First-principles data

rhombohedral Fe3Co3Ga2 (space group R-3m) was studied in SevenNet-l3i5 (machine-learned potential) (remark: not the ground state), where its elastic constant C11 equals 257.4 GPa, its elastic constant C12 equals 133.6 GPa, its elastic constant C13 equals 101.4 GPa, its elastic constant C33 equals 308.1 GPa and its elastic constant C44 equals 30.75 GPa.
Within r²SCAN+rVV10, cubic Ti4GeC3 (space group P-43m) is found to have an elastic constant C11 of 168.5 GPa, an elastic constant C12 of 125.5 GPa and an elastic constant C44 of -0.76 GPa.
Within PBE, cubic ZrC (space group Fm-3m) (on the lattice of TaC) (remark: doubtful) is found to have an elastic constant C11 of 818.7 GPa. In experiments on unstrained ZrC (Fm-3m), the C11 is 470 GPa (roughly, at room temperature, from phonon dispersion curves).
Within MACE-MPA-0 (machine-learned potential), Ti12Pb2TlSn (space group P-6m2) is found to have an elastic constant C11 of 130.6 GPa, an elastic constant C12 of 145.8 GPa, an elastic constant C13 of 73.09 GPa, an elastic constant C33 of 189.2 GPa and an elastic constant C44 of 7.61 GPa.